Calculated properties

We ran PBEsol on rhombohedral ordered KO3Br0.5Cl0.5 (R3m, #160) (ε = +3.6% along [1-100], all other strain components zero) and found that its average distance from each atom to its closest neighbor is 1.840 Å, its shortest Cl nearest-neighbour distance is 1.506 Å and its longest center-to-vertex distance in the Cl coordination polyhedron is 1.508 Å.

Measurements on unstrained BN (P63/mmc) find a volume of 9.04 Å³/atom (diffraction). When h-BN (P63/mmc, #194) (biaxially strained by -2% in the (0001) plane) is calculated with GFN1-xTB (tight binding), the volume is 8.9 Å³ per atom.

We ran WC on monoclinic InGaPBi (Cm, #8) (remark: doubtful: it includes the strain energy of another functional's geometry) and found that its formation energy per atom is -0.05 eV/atom.

When cubic CuZn (Pm-3m, #221) (cell parameters taken from AuZn) is calculated with r2SCAN, the DOS within ~0.2 eV of EF is 0.271 states/eV per atom and the ⟨vF⟩ is 13.61 10⁵ m/s.

When PtCoNi6 (R-3m) is calculated with SevenNet-l3i5 (machine-learned potential), the lowest zone-center optical phonon frequency (negative if imaginary) is 63.40 1/cm.

We ran PBE on Fe2Pt3Ni3 (P-4m2) (-3% biaxial strain in the (001) plane, other dimensions held) and found that its net magnetic moment μ is 1.16 μB/atom.

When trigonal RuCoNiSi6 (P3m1, #156) (under uniaxial strain of -0.75% in the [0001] direction) is calculated with vdW-DF-C09, the DOS within ~0.2 eV of EF is 0.376 states/eV per atom.

When Co2ZrTi2 (I4/mmm) is calculated with MACE-MPA-0 (machine-learned potential) (remark: doubtful: it relaxed to a cell whose proportions differ from the given one's by over 8%), the shear modulus (VRH average) is 27.77 GPa, the polycrystalline Young's modulus (Hill) is 78.07 GPa, the C11 is 150.8 GPa, the C12 is 110.9 GPa, the C13 is 139.1 GPa and the C33 is 233.8 GPa.

When S (Fddd) is measured, the volume is 25.32 Å³/atom (diffraction). We ran PBEsol on orthorhombic S (Pmma, #51) and found that its volume is 18.6 Å³ per atom.

When CaCl2-type CaBr2 (Pnnm) is calculated with PBEsol, the lowest zone-center optical phonon frequency (negative if imaginary) is 36.72 1/cm, the ε∞ (isotropic average) is 3.316 and the zero-frequency electronic refractive index (directional average) is 1.821.

When orthorhombic BaAl2TiO6 (Imm2, #44) is calculated with SevenNet-0 (machine-learned potential), the volume is 11.0 Å³ per atom.

We ran PBE on orthorhombic Ti3CN2 (Immm, #71) and found that its ρ is 5.197 g/cm³, its average distance from each atom to its closest neighbor is 2.129 Å, its a-axis lattice constant is 3.023 Å, its lattice parameter b is 4.269 Å, its c-axis lattice parameter is 9.092 Å and its average nearest-neighbor distance at the 6-coordinate Ti site is 2.138 Å.

When Ni2Ge (P63/mmc) (at 15 GPa) is calculated with PET-OMat-S (machine-learned potential), the volume is 11.0 Å³ per atom.

We ran PET-OMAD-S (machine-learned potential) on rhombohedral ordered Mg0.5Hg0.5Se (R3m, #160) and found that its lowest zone-center optical phonon frequency (negative if imaginary) is 27.80 1/cm.

When Mg3GaAs (Pm-3m) is calculated with PET-MAD-S 1.6 (machine-learned potential), the longitudinal sound speed in the polycrystalline material is 4.452 km/s, the transverse elastic wave velocity in the polycrystal is 2.276 km/s and the Debye temperature derived from elastic moduli is 260.2 K.

We ran PBEsol on tetragonal ZrAgGe (I4/mmm, #139) (under uniaxial strain of +0.5% in the [110] direction) and found that its volume is 18.0 Å³ per atom.

When trigonal Mo2Pd2NiSi4 (P3m1, #156) is calculated with PBEsol, the ρ is 6.928 g/cm³, the average distance from each atom to its closest neighbor is 2.388 Å, the a-axis lattice constant is 3.869 Å, the c-axis lattice parameter is 10.64 Å and the average nearest-neighbor distance at the 8-coordinate Pd site is 2.515 Å.

We ran PBE on tetragonal RbCuMnS2 (I-4m2, #119) and found that its effective mass of electrons is 1.61 m₀.

When BaTeO3 (P21/m) is measured, a = 4.633, b = 5.943, c = 7.104 Å (X-ray diffraction, on the paper's own axes). We ran PBEsol on monoclinic BaTeO3 (P21/m, #11) and found that its a-axis lattice constant is 4.509 Å, its lattice parameter b is 5.948 Å, its c-axis lattice parameter is 7.029 Å, its ρ is 5.734 g/cm³, its average distance from each atom to its closest neighbor is 2.053 Å and its ∠(a, c) of the conventional cell is 106.0 deg.

We ran WC on cubic Na2O (Pn-3m, #224) and found that its effective mass of electrons is 0.24 m₀.

We ran PBEsol on monoclinic ordered InBr0.25Cl0.25I0.5 (Cm, #8) (remark: without LO-TO splitting) and found that its highest-frequency Γ mode without LO–TO splitting is 115 1/cm.

When Ga2Al3P2As3 (Imm2) is calculated with revPBE+D3(BJ), the formation energy per atom is -0.40 eV/atom.

We ran SevenNet-0+D3(BJ) (machine-learned potential) on monoclinic ZrPtSe4 (P2/m, #10) and found that its formation energy per atom is -0.81 eV/atom.

We ran TPSS on monoclinic ordered Hf0.75Zr0.25N (C2/m, #12) and found that its DOS within ~0.2 eV of EF is 0.309 states/eV per atom.

When a freestanding sheet of HgAu2SiS4 is calculated with PBEsol, the electron affinity (EA) is 4.41 eV.

When triclinic ordered InSe0.25S0.75 (P1, #1) (biaxially strained by +1.5% in the (001) plane) is calculated with r2SCAN+D3(BJ), the a-axis lattice constant is 6.137 Å, the lattice parameter b is 6.146 Å, the c-axis lattice parameter is 6.094 Å, the ρ is 5.226 g/cm³, the average distance from each atom to its closest neighbor is 2.568 Å and the shortest Se nearest-neighbour distance is 2.658 Å.

We ran PBE on trigonal ordered Cd0.5Zn0.5S0.5Se0.5 (P3m1, #156) (under biaxial strain of +2.4% in the (0001) plane, other dimensions fixed) (remark: without LO-TO splitting) and found that its highest-frequency Γ mode without LO–TO splitting is 265 1/cm.

We ran PBE on a freestanding sheet of Bi2S3 (uniaxial Δa/a0 = +3%, with a the shortest lattice vector) and found that its effective mass of electrons is 0.15 m₀.

When MoSe1.5Te0.5 (alloy, P63/mmc) is measured, the optical gap is 1.42 eV (1 layer, photoluminescence peak). When trigonal ordered MoSe1.5Te0.5 (P3m1, #156) (biaxially strained by -2% in the (0001) plane) is calculated with HSE06, the calculated band-gap energy is 1.09 eV.

We ran MACE-MPA-0 (machine-learned potential) on tetragonal CsSrClI2 (P4/mmm, #123) and found that its formation energy per atom is -2.00 eV/atom.

When RbNaMgF4 (P4/mmm) is calculated with PBEsol, the formation energy per atom is -2.89 eV/atom.

When orthorhombic PdPt2S3 (Cmc21, #36) is calculated with PET-MAD-S 1.6 (machine-learned potential), the lowest zone-center optical phonon frequency (negative if imaginary) is 38.79 1/cm.